Task: estimate the r2SCAN result for AgO2 (space group Immm).
Answer: volume 12.9 Å³ per atom

Task: estimate the r2SCAN result for CdHg5S2Se4 (space group P1, #1) ((001) biaxial strain, ε = -1%).
Answer: volume 27.9 Å³ per atom

Task: estimate the HSE06 result for Ni3Pb (space group Pm-3m, #221).
Answer: volume 13.3 Å³ per atom

Task: estimate the optPBE-vdW result for Hf2S (space group P-3m1, #164).
Answer: volume 19.6 Å³ per atom

As measured, unstrained NiO (Fm-3m) has a volume of 9.12 Å³/atom (diffraction).
Task: estimate the rigid-ion Morse (force field) result for NiO (space group R-3m) (-3% uniaxial strain along [1-100]).
Answer: volume 9.1 Å³ per atom

Task: estimate the LDA result for Ge5S2Se2Te (space group R3m, #160) (remark: doubtful: it relaxed to a cell whose proportions differ from the given one's by over 8%).
Answer: volume 21.3 Å³ per atom

Task: estimate the MEAM (force field) result for Co7Al (space group Fm-3m) (-1.5% uniaxial strain along [001]).
Answer: volume 11.9 Å³ per atom

Q: What does optPBE-vdW give for YOI (space group R-3m, #166)?
A: The volume is 24.3 Å³ per atom.

Q: What does PET-OMat-S (machine-learned potential) give for Zr2Ir3Cd2 (space group R-3m) (+1.2% uniaxial strain along [1-100])?
A: The volume is 19.4 Å³ per atom.

Task: estimate the OFR2 result for MnCo3 (space group Pm-3m, #221) (remark: doubtful).
Answer: volume 10.5 Å³ per atom

Q: What does PBEsol give for Na2SrPbI6 (space group R3)?
A: The volume is 40.6 Å³ per atom.

Task: estimate the PBEsol result for Rb2Sc2F4Br3Cl (space group I4mm, #107).
Answer: volume 24.2 Å³ per atom